DFT results

L21 MgNi2Sb / HSE06 / lowest optical phonon at the zone centre (negative if imaginary): 107.0 cm⁻¹
Cs2HgGeSe4 [I-42m] / r2SCAN / lowest optical phonon at the zone centre (negative if imaginary): 33.42 cm⁻¹ / mean electronic relative permittivity: 5.076 / long-wavelength refractive index (mean over directions): 2.253 / birefringence (extraordinary less ordinary index): 0.415
NSe [C2/c], under 0.5 GPa pressure / rVV10 / lowest optical phonon at the zone centre (negative if imaginary): 38.05 cm⁻¹
HfZrTa2Si2 [I4mm] / HSE06 / lowest optical phonon at the zone centre (negative if imaginary): 112.8 cm⁻¹
PbSi5C4Ge2 [P3m1] / PBEsol / lowest optical phonon at the zone centre (negative if imaginary): 27.06 cm⁻¹
MgCdSeS [Pmm2], -0.75% (001) biaxial strain / r2SCAN / lowest optical phonon at the zone centre (negative if imaginary): 43.58 cm⁻¹
AlB3P2Sb2 [Cmm2], under 6 GPa pressure / HSE06 / lowest optical phonon at the zone centre (negative if imaginary): 106.1 cm⁻¹
Ta3Cr [P4/mmm], +1% (100) biaxial strain / r2SCAN / lowest optical phonon at the zone centre (negative if imaginary): 89.70 cm⁻¹
cubic BAs, -1% (110) biaxial strain / r2SCAN / lowest optical phonon at the zone centre (negative if imaginary): 704.7 cm⁻¹ / mean lattice thermal conductivity at 300 K: 1456 W/(m K) / mean lattice thermal conductivity at 300 K with a single isotope of each element: 1716 W/(m K) [lab value: unstrained BAs (F-43m): thermal conductivity = 2400 W/(m K) (295 K, nanosecond TDTR with no transducer)]
InSbSeTe2 [C2/m], +3% strain applied along the [010] axis / r2SCAN+D3(BJ) / lowest optical phonon at the zone centre (negative if imaginary): 38.38 cm⁻¹
Cu4In3GaO8 [P-3m1] / r2SCAN / lowest optical phonon at the zone centre (negative if imaginary): 25.13 cm⁻¹ / mean lattice thermal conductivity at 300 K: 9.861 W/(m K) / lattice thermal conductivity across the c axis at 300 K: 7.764 W/(m K) / lattice thermal conductivity along the c axis at 300 K: 14.05 W/(m K) / mean lattice thermal conductivity at 300 K with a single isotope of each element: 10.02 W/(m K)
Ag2AsS3 [Imm2] / optB88-vdW / lowest optical phonon at the zone centre (negative if imaginary): 36.55 cm⁻¹
Ba3Al2MoO9 [P-3m1], at 4 GPa / HSE06 / lowest optical phonon at the zone centre (negative if imaginary): 103.7 cm⁻¹
TiRhPtAu [Pmmm], lattice parameters set to ZrRhPtAu values / PET-OMAD-S (machine-learned potential) / lowest optical phonon at the zone centre (negative if imaginary): 46.21 cm⁻¹
Ba3Al2WO9 [P-3m1] / PET-OMat-S+D3(BJ) (machine-learned potential) / lowest optical phonon at the zone centre (negative if imaginary): 98.66 cm⁻¹
wurtzite ZnO, -0.75% (10-10) biaxial strain / PBEsol / lowest optical phonon at the zone centre (negative if imaginary): 87.00 cm⁻¹ / mean lattice thermal conductivity at 300 K: 45.64 W/(m K) / lattice thermal conductivity across the c axis at 300 K: 43.71 W/(m K) / lattice thermal conductivity along the c axis at 300 K: 49.51 W/(m K) / mean lattice thermal conductivity at 300 K with a single isotope of each element: 50.56 W/(m K) [lab value: unstrained ZnO (P63mc): thermal conductivity = 60 W/(m K) (300 K), thermal conductivity = 54 W/(m K) (single crystal, along c, 300 K); unstrained ZnO (wurtzite, P63mc): thermal conductivity = 60 W/(m K) (in the basal plane)]
GaAlPN [P3m1] / PBEsol / lowest optical phonon at the zone centre (negative if imaginary): 110.4 cm⁻¹
ScPt2Si2 [C2/m] / MACE-MPA-0 (machine-learned potential) / lowest optical phonon at the zone centre (negative if imaginary): 87.27 cm⁻¹
Zn2PS4 [I-42m] / PET-OMat-S (machine-learned potential) / lowest optical phonon at the zone centre (negative if imaginary): -50.76 cm⁻¹
Hg4Mg3Se2Te5 [R3m] / PBEsol / lowest optical phonon at the zone centre (negative if imaginary): 13.19 cm⁻¹
LaGaSe2 [P21], +1% (001) biaxial strain / HSE06 / lowest optical phonon at the zone centre (negative if imaginary): 53.18 cm⁻¹
TeO2 [Fdd2], +4.5% shear strain between [100] and [010] / PBEsol (remark: doubtful: it relaxed to a cell whose proportions differ from the given one's by over 8%) / lowest optical phonon at the zone centre (negative if imaginary): 139.0 cm⁻¹
elpasolite Cs2AgBiBr6, under 2 GPa pressure / PBEsol / lowest optical phonon at the zone centre (negative if imaginary): -25.64 cm⁻¹
Mg2Zn4S3Te3 [P3m1] / PET-OMAD-S (machine-learned potential) / lowest optical phonon at the zone centre (negative if imaginary): 24.95 cm⁻¹ / mean lattice thermal conductivity at 300 K: 4.502 W/(m K) / lattice thermal conductivity across the c axis at 300 K: 5.394 W/(m K) / lattice thermal conductivity along the c axis at 300 K: 2.717 W/(m K) / mean lattice thermal conductivity at 300 K with a single isotope of each element: 4.632 W/(m K)